| Formula | Space group | Case | Theory | Remark | Result | measured |
|---|---|---|---|---|---|---|
| SnI2O6F2 | P21, no. 4 | neutral vacant I site (site 2 of 2), 44-atom supercell | RS-DDH | doubtful | calculated largest gap near E_F 4.299 eV | undoped SnI2O6F2 (P21): band gap 4.08 eV |
| In4NPAs2 | P-42m, no. 111 | neutral vacant N site, supercell size: 32 atoms, reference: pure elements | HSE06 | doubtful: it includes the strain energy of another functional's geometry | ΔE_f 0.95 eV | - |
| Hf2Zn2Ga | P4/mbm | (100) surface, 9.6 Å film | SevenNet-l3i5 (machine-learned potential) | - | surface energy per unit area 1.27 J m⁻² | - |
| Zr2Ti3NbN6 | P3m1, no. 156 | substitutional Bi impurity at the Zr site (site 1 of 2), 1 out of 8 | r2SCAN+SOC | - | DOS within ~0.4 eV of E_F 0.382 states/eV per atom | - |
| Ta4Nb3 | P6/mmm | - | HSE06 | - | formation enthalpy 0.09 eV/atom | - |
| H2CuSe2O6 | P21/c, no. 14 | substitutional Ag impurity at the Cu site, 1 out of 4 | r2SCAN+rVV10 | not the ground state; doubtful: the cells may be in different spin or electronic states, so their differences needn't come from the stated change | net magnetic moment of the simulation cell (spin only) 2 μB | - |
| Nb2MoSe2Te4 | P3m1, no. 156 | substitutional S impurity at the Se site (site 1 of 2), 1 out of 8 | rVV10 | doubtful: the cells may differ in a second way, such as a distortion that only some of them made, so their differences needn't come from the stated change | substitution energy E_sub -0.32 eV | - |
| RuIr | I41/amd, no. 141 | (1 1 0)-oriented surface, 8.1 Å thick film | MS-PBEl | - | calculated band gap 0.00 eV | - |
| Ba2HgAsSb | P21/m, no. 11 | (0 1 0)-oriented surface, 14.1 Å thick film | HSE12s | - | conduction band minimum below the vacuum level 2.87 eV | - |
| Co2MgAl | I4/mmm, no. 139 | - | MS0 | - | mean atomic volume 12.1 Å³/atom | - |
| Ti2CrIr | Fm-3m | (110) surface, 8.6 Å film | mBEEF | - | workfunction 4.56 eV | - |
| Ta9MoNb2C6 | Cm | close pair | r2SCAN | doubtful: the reference from which the result counts may be unsound | pair interaction energy E_int (negative values indicate attraction) 0.079 eV | - |
| IrNiCu2 | P4mm, no. 99 | (1 1 0)-oriented surface, 3.7 Å thick film | HSE12s | - | DOS within ~0.2 eV of E_F 0.281 states/eV per atom; spin polarization P close to the Fermi level -24.93 %; maximum site-projected spin moment 1.606 μB | - |
| Pb8S5SeTe2 | P2/m, no. 10 | neutral Pb-on-S antisite (site 3 of 3), supercell size: 32 atoms, reference: pure elements | PBEsol | - | ΔE_f 2.80 eV | - |
| Ta2VPd9 | P4/mmm | - | BEEF-vdW | not the ground state | DOS within ~0.4 eV of E_F 0.882 states/eV per atom; spin polarization P close to the Fermi level 49.96 %; maximum site-projected spin moment 2.343 μB | - |
| Zr5NbC5 | C2/m | Mo substituting for Zr (site 1 of 3), 1 in 15 | PBEsol | doubtful: it relaxed to a cell whose proportions differ from the given one's by over 8% | DOS within ~0.4 eV of E_F 0.357 states/eV per atom | - |
| CuPt-ordered InGaSb2 | - | (11-20)-oriented surface, 4.5 Å thick film | PET-OMAD-S (machine-learned potential) | - | surface energy per unit area 0.40 J m⁻² | - |
| MgScCuZn | F-43m, no. 216 | (1 1 0)-oriented surface, 6.8 Å thick film | v2-sregTM | - | DOS within ~0.2 eV of E_F 0.708 states/eV per atom | - |
| Zr6RuIn | R-3, no. 148 | neutral In interstitial, 32-atom supercell | optB88-vdW | - | DOS within ~0.4 eV of E_F 1.012 states/eV per atom | - |
| Ba3Sc4O9 | R-3m | Rb substituting for Ba (9-fold site), 8.33% Rb | r2SCAN+D3(BJ)-ATM | doubtful: the moment doesn't fit the electron count, so bands are partly filled on this k-mesh | net magnetic moment of the simulation cell (spin only) 0.851 μB; maximum site-projected spin moment 0.051 μB | - |
| In3Al2N3P2 | Cm, no. 8 | (0 1 0)-oriented surface, 7.2 Å thick film | r2SCAN | - | average distance from each atom to its closest neighbor 2.037 angstrom; slab thickness between the outermost nuclei 6.909 angstrom; shortest interatomic contact 1.790 angstrom | - |
| Fe6Co | R-3, no. 148 | - | PBEsol+DMFT | - | maximum PM-phase persistent d-shell moment 1.755 μB; maximum equal-time d-shell moment 2.332 μB | - |
| IrPt | P4/nmm, no. 129 | (1 0 0)-oriented surface, 8.2 Å thick film | vdW-DF | doubtful: it includes the strain energy of another functional's geometry | surface energy per unit area 2.34 J m⁻² | - |
| IrAl3 | Cmcm, no. 63 | (0 0 1)-oriented surface, 12.7 Å thick film | r2SCAN | - | surface energy per unit area 1.97 J m⁻² | - |
| CrFe2GaC | P4/mmm, no. 123 | neutral vacant C site, supercell size: 30 atoms, reference: pure elements | r2SCAN | - | ΔE_f 0.09 eV | - |
| Sc2MnNi2 | C2/m, no. 12 | substitutional Fe impurity at the Ni site, 1 out of 12 | PBEsol | - | a-axis length 6.370 angstrom; lattice constant b 7.687 angstrom; c-axis length 3.975 angstrom; average distance from the dopant site to its 10 nearest neighbors 2.597 angstrom; relative change in mean atomic volume -0.348 % | - |
| Nb2Ni2GeSi | Pmc21, no. 26 | (0 1 0)-oriented surface, 7.1 Å thick film | HSE06 | - | workfunction 4.23 eV | - |
| AcCuTeO6 | P312 | - | MACE-MPA-0 (machine-learned potential) | without LO-TO splitting | highest phonon wavenumber at q = 0 (without LO–TO splitting) 646 cm⁻¹ | - |
| Au8Ag3Al2 | Cmmm, no. 65 | substitutional Ge impurity at the Al site, 1 out of 4 | PBEsol | - | substitution energy E_sub 1.29 eV | - |
| A15 V3Au | - | substitutional Cd impurity at the vanadium site, 1 out of 24 | r2SCAN | - | a-axis length 4.862 angstrom; average distance from the dopant site to its 14 nearest neighbors 2.879 angstrom; relative change in mean atomic volume 1.344 % | - |
| PdNi4 | - | (110) thin film, ~9 Å slab cut parallel to {100} of the cubic parent structure, with Pt occupying the outermost Pd sites | HISS | doubtful: the run may have ended in a false, metastable or unconverged electronic or spin state | workfunction 4.87 eV | - |
| CaY2Te3 | P-3m1 | (11-20) surface, 6.5 Å film | vdW-DF2 | - | DOS within ~0.2 eV of E_F 0.650 states/eV per atom | - |